First-principles data

- trigonal ordered MgS<sub>0.5</sub>Te<sub>0.5</sub> (P3m1, No. 156): DFT (PBE) lowest optical phonon at the zone centre (negative if imaginary) 63.19 cm⁻¹
- monoclinic Hf1 S3 Se1 Sn1 (Cm, No. 8), (001)-plane biaxial strain: +2%: PBE+D3(BJ) volume 24 Å³/atom
- trigonal Al1 Ga1 In1 N3 (P3m1, No. 156), uniaxial [0001] strain of +2.4%: DFT (PBEsol) volume 13 Å³/atom
- hexagonal ordered Sn<sub>0.5</sub>Ge<sub>0.5</sub> (P6<sub>3</sub>/mmc, No. 194): DFT (PBE) (remark: doubtful: it includes the strain energy of another functional's geometry) energy relative to the I-4m2 structure 32.53 meV/atom
- triclinic Cu1 Li1 Mn2 O4 (P-1, No. 2): DFT (PBE) net moment 1.0 μB/atom
- rhombohedral ordered Mg<sub>1.5</sub>Zn<sub>0.5</sub>GeO<sub>4</sub> (R-3m, No. 166): mBJ (remark: doubtful) hole mass (harmonic mean over directions) 1.721 m_e
- Ni3Fe (R-3m), +1% biaxial strain in the (11-20) plane, other dimensions held: EAM (force field) energy relative to the unstrained cell 3.558 meV/atom, mean in-plane stress, positive in tension 5.125 GPa
- trigonal C2 Cs2 Pt1 (P-3m1, No. 164): DFT (r2SCAN) lattice constant a 5.692 Å, lattice constant c 5.212 Å, density 5.505 g/cm³, mean distance to the nearest neighbour 2.233 Å; vs lab value: a = 5.63, c = 5.229 Å (diffraction)